crystal; symmetry; case; measured; theory; remark; result
ScPO4; I-4, No. 82; biaxially strained by +0.8% in the (001) plane; unstrained ScPO4 (tetragonal, I41/amd): density 3.7 g/cm³; GGA-PBE; -; "lattice constant a 5.767 Å; lattice constant c 7.991 Å; density 1.748 g/cm³; mean distance to the nearest neighbour 1.615 Å; shortest distance from O to its first shell of neighbours 1.545 Å; longest distance from O to its first shell of neighbours 1.545 Å"
ZrSiTe; P4/nmm, No. 129; -; -; optB88-vdW; -; theoretical band gap 0.00 eV
Sn4Cu3Au; P2/m, No. 10; -; -; GGA-PBE; -; "shortest distance from Sn to its first shell of neighbours 2.687 Å; longest distance from Sn to its first shell of neighbours 2.863 Å"
double perovskite AgCs2AsCl6; -; -; -; LAK; -; hole mass (harmonic mean over directions) 0.447 m_e
PtCoRuSi6; I4mm, No. 107; -; -; GGA-PBEsol; doubtful: it includes the strain energy of another functional's geometry; formation energy -0.45 eV/atom
B2 AlIr; -; -; -; LDA; without LO-TO splitting; highest zone-center phonon frequency 296 cm-1
calcite-type ScBO3; R-3c; +1.2% biaxial strain in the (0001) plane; unstrained ScBO3 (R-3c): volume 9.93 Å³/atom (diffraction); GGA-PBE; -; volume 10.4 Å³/atom
FeBiO3; R3c, No. 161; biaxially strained by +1% in the (10-10) plane; FeBiO3 (perovskite): saturation moment per atom 0.01 μB (in a saturating field, 5 K, weak ferromagnetism of canted antiferromagnet, epitaxial film, SQUID magnetometry); GGA-PBEsol; -; net magnetic moment 0.55 μB/atom
RbLaHfZrO6; Cm; -; -; GGA-PBE; -; theoretical band gap 3.22 eV
BiSb3Se2Te4; R3m, No. 160; -; -; PBE+D3(BJ); doubtful: the gap is so narrow that the bands may be crossed or inverted; theoretical band gap 0.08 eV
Hf2ZrSe6; P-31m; at 1.5 GPa; -; PET-MAD-S 1.6+D3(BJ) (machine-learned potential); -; volume 24.1 Å³/atom
cubic perovskite TaKO3; -; -; smallest direct gap 4.35 eV (single crystal, spectroscopic ellipsometry); GLLB-SC; -; theoretical smallest direct gap 4.976 eV